{"formula": "trigonal K3LaF6", "sg": "No. 164", "xc": "r²SCAN", "formation energy from the elements [eV per atom]": -3.52}
{"formula": "tetragonal PbHf2O6", "sg": "No. 136", "xc": "r²SCAN", "net magnetization [μB per atom]": 0.00}
{"formula": "cubic Cs2CaNiF6", "sg": "No. 225", "xc": "r²SCAN", "ρ [g/cm³]": 4.88, "signed distance to the hull of all other phases (positive above) [meV/atom]": 10, "crystal binding energy relative to isolated atoms [eV per atom]": 4.49}
{"formula": "triclinic Li2Fe3O5", "sg": "No. 1", "xc": "PBE+U", "ρ [g/cm³]": 4.49}
{"formula": "tetragonal LiSrInP2", "sg": "No. 119", "xc": "HSE06", "formation energy from the elements [eV per atom]": -0.79}
{"formula": "Li2CuAlP2", "sg": "I-42d", "xc": "HSE06", "calculated direct band gap [eV]": 1.54}
{"formula": "orthorhombic K2Ni3S4", "sg": "No. 69", "xc": "HSE06", "calculated direct band gap [eV]": 2.43}
{"formula": "monoclinic germanium arsenide (GeAs)", "sg": "No. 8", "xc": "r2SCAN+D4", "ρ [g/cm³]": 5.04, "signed distance to the hull of all other phases (positive above) [meV/atom]": 102, "density of states at the Fermi energy [per eV per atom]": 0.26, "experiment": "GeAs (tetragonal high-pressure phase (distorted NaCl), quenched, I4mm): density = 6.1 g/cm³ (X-ray density)"}
{"formula": "trigonal Ge3As2", "sg": "No. 164", "xc": "r²SCAN", "atomic volume [A^3/atom]": 24.7}
{"formula": "half-Heusler DyPtSb", "xc": "PBE", "remark": "4f moments left out", "net magnetization [μB per atom]": 0.00}
{"formula": "cubic manganese orthogermanate (Mn2GeO4)", "sg": "No. 227", "xc": "r²SCAN", "ρ [g/cm³]": 5.28, "crystal binding energy relative to isolated atoms [eV per atom]": 5.00, "experiment": "Mn2GeO4 (δ, Sr2PbO4 type, Pbam): density = 5.68 g/cm³ (X-ray density)"}
{"formula": "BeGeN2", "sg": "P-4m2", "xc": "HSE06", "net magnetization [μB per atom]": 0.00}
{"formula": "orthorhombic CsCoFeO4", "sg": "No. 17", "xc": "r2SCAN linear response", "magnon bandwidth from linear-response theory [meV]": 310, "θCW (linear response) [K]": -2004, "spin-wave speed c from linear-response exchange parameters [km s⁻¹]": 91.6}
{"formula": "cubic Cs2KPbF6", "sg": "No. 225", "xc": "r²SCAN", "largest atom-resolved magnetic moment [μ_B]": 0.17, "μ_0M_s [T]": 0.00, "E(lowest non-FM order) − E(FM) [meV per magnetic atom]": -1}
{"formula": "monoclinic K2WBr6", "sg": "No. 14", "xc": "r2SCAN+U", "remark": "the magnetic order is undecided", "largest atom-resolved magnetic moment [μ_B]": 1.41, "μ_0M_s [T]": 0.08, "E(lowest non-FM order) − E(FM) [meV per magnetic atom]": 0.0}
{"formula": "tetragonal Ir3Si", "sg": "No. 127", "xc": "r²SCAN", "ρ [g/cm³]": 18.34, "signed distance to the hull of all other phases (positive above) [meV/atom]": 40, "crystal binding energy relative to isolated atoms [eV per atom]": 6.90, "density of states at the Fermi energy [per eV per atom]": 0.31, "experiment": "Ir3Si (I4/mcm): density = 18.511 g/cm³ (X-ray)"}
{"formula": "orthorhombic strontium metavanadate (SrV2O6)", "sg": "No. 36", "case": "no spin", "xc": "r2SCAN+rVV10", "atomic volume [A^3/atom]": 15.0, "experiment": "SrV2O6 (Pnma): volume = 12.49 Å³/atom (diffraction)"}
{"formula": "cubic LiRu2Sb", "sg": "No. 225", "xc": "a learned potential, on a structure that the potential relaxed and DFT didn't", "MLIP-relaxed volume (no DFT relaxation) [A^3/atom]": 14.26, "MLFF formation energy E_form of the MLFF-optimised structure without DFT re-optimisation [eV per atom]": -0.149, "ML-potential decomposition energy (negative if stable, structure relaxed by the potential and not by DFT) [meV/atom]": 183}
{"formula": "CsCdSb", "sg": "P63/mmc", "xc": "HSEsol", "formation energy from the elements [eV per atom]": -0.46}
{"formula": "half-Heusler ZrCoSb", "sg": "F-43m", "xc": "HSE06", "calculated direct band gap [eV]": 2.53}
{"formula": "triclinic potassium persulfate (K2S2O8)", "sg": "No. 2", "xc": "r²SCAN", "net magnetization [μB per atom]": 0.00}
{"formula": "orthorhombic NaPrFe2O5", "sg": "No. 19", "xc": "r²SCAN", "remark": "4f levels left out", "calculated band gap [eV]": 1.44}
{"formula": "orthorhombic beryllium silicon nitride (BeSiN2)", "sg": "No. 29", "xc": "r²SCAN", "net magnetization [μB per atom]": 0.00}
{"formula": "orthorhombic thallium(I) nitrate (TlNO3)", "sg": "No. 62", "xc": "r2SCAN+rVV10", "atomic volume [A^3/atom]": 15.3}